tetragonal Ge2O7Sc2 in #92
functional: r²SCAN
bulk modulus: 166 GPa

rhombohedral Cu2P3Ti2 in #166
functional: r²SCAN
bulk modulus: 140 GPa

MoP2 in Pm
functional: PBEsol
bulk modulus: 102 GPa
expt.: MoP2 (Cmc21): bulk modulus = 238 GPa (equation-of-state fit to compression data)

tetragonal GeNbSb in #129
functional: r²SCAN
bulk modulus: 132 GPa

inverse spinel Ga2NiO4 in #74
functional: r2SCAN+U+rVV10
bulk modulus: 197 GPa

hexagonal AsNaSr in #189
functional: r²SCAN
bulk modulus: 37 GPa

trigonal FeGe2LaO7 in #154
functional: r2SCAN+U
bulk modulus: 96 GPa

tetragonal LaPd5Si in #123
functional: r²SCAN
bulk modulus: 138 GPa